| formula | space group | case | theory | remark | result | measured |
|---|---|---|---|---|---|---|
| trigonal ZrSe2 | P-3m1 | - | DFT-LDA | - | volume 23.6 Å³ per atom | - |
| rhombohedral TiCd2GeO6 | R3 | biaxial ε_∥ = -1%, (0001) plane | DFT (PBE) | - | lattice constant a 5.207 Å; lattice constant c 15.24 Å; density 6.146 g/cm³; mean distance to the nearest neighbour 1.967 Å; shortest distance from Ti to its first shell of neighbours 1.916 Å; longest distance from Ti to its first shell of neighbours 2.056 Å | - |
| monoclinic InCo2Sb | P21 | - | DFT (PBEsol) | - | formation energy 0.06 eV per atom | - |
| cubic Ti2SrBaO6 | Fm-3m | biaxial ε_∥ = -1.5%, (001) plane | rigid-ion Morse (force field) | - | energy relative to the unstrained cell 4.226 meV/atom; mean in-plane stress, positive in tension -3.709 GPa | - |
| CrW2CN2 | Amm2 | - | DFT (PBE) | - | volume 9.7 Å³ per atom | - |
| vacancy-ordered double perovskite Rb2TeCl6 | - | biaxial ε_∥ = -2.4%, (001) plane | DFT (PBE) | - | volume 31.7 Å³ per atom | unstrained Rb2TeCl6 (Fm-3m): volume = 29.66 Å³/atom (diffraction) |
| trigonal BAlN2 | P3m1 | - | MACE-MPA-0 (machine-learned potential) | - | formation energy -0.97 eV per atom | - |
| rhombohedral ZnK4SbAs | R3m | - | PET-OMAD-S (machine-learned potential) | - | bulk modulus 14 GPa | - |
| cubic Hf3N4 | I-43d | - | DFT (PBEsol) | - | density 9.186 g/cm³; mean distance to the nearest neighbour 2.050 Å; lattice constant a 7.534 Å; mean distance from the Hf site to its 4 nearest neighbours 2.050 Å | Hf3N4 (cubic (c-Hf3N4), I-43d): density = 13.06 g/cm³ |
| Heusler TiRu2Al | Fm-3m | - | r2SCAN meta-GGA | - | density of states within about 0.2 eV of the Fermi level 0.857 states/eV per atom; mean Fermi velocity 3.450 10⁵ m/s; shear modulus (Hill average) 101.3 GPa; Young's modulus (Hill average) 264.7 GPa; elastic constant C11 365.8 GPa; elastic constant C12 159.9 GPa | - |
| orthorhombic AlGa2AsSb2 | Imm2 | - | r2SCAN meta-GGA | - | hole mass (harmonic mean over directions) 0.107 m_e | - |
| monoclinic AlAuSb4O12 | P2/m | biaxial ε_∥ = -0.8%, (010) plane | PET-MAD-S 1.6 (machine-learned potential) | - | energy relative to the unstrained cell 0.930 meV/atom; mean in-plane stress, positive in tension -1.504 GPa | - |
| Sn3N4 | I-43d | - | DFT-LDA | without LO-TO splitting | highest zone-center phonon 733 cm⁻¹ | - |
| monoclinic GaIn3Ag3Sb | Pm | - | r2SCAN meta-GGA | - | formation energy 0.06 eV per atom | - |
| monoclinic VNbSi4 | P2 | - | DFT (PBE) | - | magnetic moment 0.00 μB per atom | - |
| Mn3FeSi4 | R3 | - | DFT-LDA | - | magnetic moment 0.17 μB per atom | - |
| monoclinic NiHfGe2Si2 | C2 | at 5 gigapascals | PET-OMat-S (machine-learned potential) | - | volume 15.0 Å³ per atom | - |
| rhombohedral ordered MnSe0.5Te0.5 | R3m | - | TPSS | not the ground state | mean Fermi velocity 1.617 10⁵ m/s; largest spin moment on one atom 4.447 μB | - |
| orthorhombic PTaO4 | Cmmm | +2% uniaxial deformation along [010] | DFT (PBEsol) | - | longest distance from O to its first shell of neighbours 1.759 Å; mean transverse strain -0.280 % | - |
| In2GaSe3 | Immm | on the lattice of In2GaTe3 | DFT (PBEsol) | - | density of states within about 0.2 eV of the Fermi level 0.378 states/eV per atom | - |
| ordered W0.5Mo0.5S2 | - | 2D slab | HSE06@PBE | - | theoretical band gap 2.39 eV | - |
| cubic B4SbP3 | P-43m | - | DFT (PBEsol) | - | hole mass (harmonic mean over directions) 0.292 m_e | - |
| monoclinic HgCd2MgTe4 | Cm | uniaxially strained by +2.4% along [001], zero transverse strain | DFT (PBEsol) | - | electron effective mass 0.06 electron masses | - |
| inverse Heusler RuMn2Si | F-43m | - | r2SCAN meta-GGA | doubtful | density of states within about 0.2 eV of the Fermi level 0.538 states/eV per atom; spin polarisation near the Fermi level -28.48 % | - |